Simulation summary

compound, space group, system, lab value, method, result
ordered Hg0.2Zn0.8Te, R3m, "ε_[1-100] = +3%, uniaxial", -, vdW-DF-C09, ΔE vs. the undeformed cell 4.541 meV/atom; axial stress under uniaxial loading (tensile positive) 1.715 GPa
pyrochlore Lu2Ti2O7, -, +1% biaxial strain parallel to (001), -, r²SCAN, calculated lowest direct bandgap 3.021 eV
Sc2InSe, R-3m, -, -, r2SCAN+SOC, E_f -1.15 eV/atom
1T-PdSe2, P-3m1, -, -, rVV10, "near-Fermi-level density of states (DOS, window half-width ≈ 0.2 eV) 0.431 states/eV per atom; average Fermi velocity 5.280 10⁵ m/s"
CaPbSe2, P4/mmm, -, -, r²SCAN, mass per unit volume 6.016 g/cm³; mean nearest-neighbor separation 3.033 Å; unit cell dimension a 4.294 Å; cell length c 6.066 Å; mean bond length between the Ca site and its 6 nearest neighbours 3.035 Å
NaRhBr6, R-3, -, -, rMS-RPBEl, "near-Fermi-level density of states (DOS, window half-width ≈ 0.2 eV) 1.240 states/eV per atom"
gamma-TeO2, -, "ε_[100] = -3.6%, uniaxial", "unstrained TeO2 (alpha, tetragonal paratellurite, P41212): electronic permittivity = 5.38 (single crystal, along c, 300 K, FT-IR reflectance); unstrained TeO2 (phase not stated): refractive index = 2.26 (single crystal, at 630 nm, anomalous Bragg diffraction geometry)", r²SCAN, minimum optical phonon frequency ω_min at the Γ point (imaginary modes negative) 59.73 cm^-1; average ε∞ 4.718; polarization-averaged long-wavelength refractive index 2.172
Zn4SSe2Te, Amm2, -, -, GGA-PBEsol, electron band mass 0.10 mₑ